Computed values

hexagonal GeMn3 (P63/mmc, No. 194), +1.5% uniaxial deformation along [0001] by MACE-MPA-0 (machine-learned potential) -> volume 12.0 Å³/atom
CsBiTe2 (R3m) by GW (G0W0@r2SCAN) -> calculated minimum direct band gap 2.044 eV
Rh7Ti (Fm-3m, No. 225), under biaxial strain of +2% in the (110) plane by GFN1-xTB (tight binding) -> volume 14.6 Å³/atom
LaCrO4 (I41/a), spins alternating (001) planes by vdW-DF-cx -> DOS within ~0.4 eV of E_F 0.409 states/eV per atom, largest local spin magnetic moment μ_spin 0.838 Bohr magnetons
NbAgGe2 (P4/nmm) by LDA -> calculated band gap 0.00 eV
C4Hf5N (Immm, No. 71) by MACE-MPA-0 (machine-learned potential) -> volume 12.3 Å³/atom
C22H8NiO6S12 (P21/c, No. 14), at a pressure of 3 GPa by rVV10 (remark: doubtful: the cell isn't fully relaxed) -> calculated band gap 0.55 eV
15R-SZn (R3m, No. 160) by r2SCAN -> relative total energy (P3m1 phase taken as zero) 0.28 meV atom⁻¹
Au4CoS7Sn2 (C2, No. 5) by optB86b-vdW (remark: not the ground state; doubtful: the result may owe much to the strain of another method's geometry) -> conduction-band effective mass 4.61 m₀
Ruddlesden-Popper HfO4Sr2 (I4/mmm, No. 139) by rSCAN -> calculated minimum direct band gap 4.433 eV
BaSrRh2O6 (P3m1) by PET-OMat-S (machine-learned potential) -> volume 14.6 Å³/atom
Ni3PdPt4 (I4/mmm, No. 139), under biaxial strain of +1% in the (110) plane by PBEsol -> calculated band gap 0.00 eV
GaNi3Se8V (R3m, No. 160), lattice parameters set to Mn3GaVSe8 values by r2SCAN -> DOS within ~0.4 eV of E_F 0.533 states/eV per atom
CaO6Pb2Zr (F-43m, No. 216), lattice parameters set to CaTiPb2O6 values by revM11 -> calculated minimum direct band gap 9.978 eV, median photon energy of the optical transitions 14.13 eV
Hf3Zr3GaBi2 (P-62m) by MACE-MPA-0 (machine-learned potential) -> volume 22.3 Å³/atom
F6GeIr (P3, No. 143) by r2SCAN (remark: doubtful: the cells may differ in a second way, such as a distortion that only some of them made, so their differences needn't come from the stated change) -> total-energy difference E − E(ordered R-3) -68.95 meV atom⁻¹
Nb2TaSiGe5 (C2), +2.4% biaxial strain in the (001) plane, other dimensions held by r2SCAN -> average nearest-neighbor distance 2.650 Å, shortest Nb nearest-neighbour distance 2.655 Å, longest Nb–neighbour distance in the first coordination sphere 2.961 Å
AsBiTe3 (R3m, No. 160) by LDA -> formation energy from the elements -0.10 eV per atom
ordered PtGeTe0.5Se0.5 (P21, No. 4), +1% uniaxial deformation along [010] by GW (G0W0@HSE06) -> calculated band gap 0.85 eV
Ni3Si4Zr2 (P-3m1, No. 164) by OFR2 -> formation energy from the elements -0.43 eV per atom
CS2 (Pnma, No. 62), at a pressure of 1.5 GPa by HSE06+D3 -> lattice constant a 8.383 Å, lattice parameter b 6.313 Å, cell parameter along the c axis 5.437 Å, density 1.758 g/cm^3, average nearest-neighbor distance 1.540 Å, shortest S nearest-neighbour distance 1.540 Å; vs observed: CS2 (Cmce) at ambient pressure: density = 1.554 g/cm³
Hf4MgN5 (I4/m, No. 87) by PBEsol -> volume 11.1 Å³/atom
Al5PdY (P4/mmm, No. 123) by HISS+SOC -> volume 18.1 Å³/atom
Ag2Pb2Sr (P4/nmm, No. 129), lattice parameters set to SrAg2Sn2 values by HSE06 (remark: doubtful) -> DOS within ~0.2 eV of E_F 0.451 states/eV per atom
Ag5SbSe4 (C2/m, No. 12) by PET-MAD-S 1.6 (machine-learned potential) -> Hill shear modulus 12.55 GPa, Hill Young's modulus E_H 35.07 GPa, Poisson's ratio from the Hill-averaged bulk and shear moduli 0.397, longitudinal wave velocity of the polycrystalline aggregate 3.182 km s⁻¹, polycrystalline shear wave velocity 1.316 km s⁻¹, Debye temperature derived from elastic moduli 157.3 K
CoGeSm (P4/nmm, No. 129) by PET-OMat-S (machine-learned potential) -> Hill shear modulus 35.02 GPa, Hill Young's modulus E_H 90.07 GPa, elastic stiffness c11 130.9 GPa, elastic stiffness c12 17.11 GPa, elastic stiffness c13 60.66 GPa, elastic stiffness c33 92.28 GPa
AlBiFe2O6 (P4/mmm, No. 123) by WC -> net spin moment 0.58 μ_B/atom
hexagonal NiO3Sr, at a pressure of 9 GPa by HSE06 -> volume 11.1 Å³/atom
ordered In0.875Al0.125Sb (Pmm2, No. 25), -1.5% uniaxial deformation along [001] by r2SCAN (remark: doubtful: the cell's symmetry or starting geometry may have kept it from a lower structure) -> DOS within ~0.4 eV of E_F 0.406 states/eV per atom, strain energy 1.918 meV atom⁻¹, uniaxial tensile stress (negative in compression) -1.422 GPa
tetragonal CaO3Ti (I4/mcm, No. 140) by PBEsol -> volume 11.1 Å³/atom; vs observed: volume = 11.76 Å³/atom (298 K, diffraction)
HfMn4W (F-43m, No. 216), [111] axis strained by +4.5%, remaining dimensions unchanged by PET-OMAD-S (machine-learned potential) -> strain energy 23.00 meV atom⁻¹, uniaxial tensile stress (negative in compression) 12.36 GPa
Rh8Ge (I4/mmm), -3% biaxial strain in the (110) plane by PBEsol -> DOS within ~0.2 eV of E_F 1.364 states/eV per atom, strain energy 24.77 meV atom⁻¹, average in-plane stress (σ_xx + σ_yy)/2 (tensile > 0) -10.84 GPa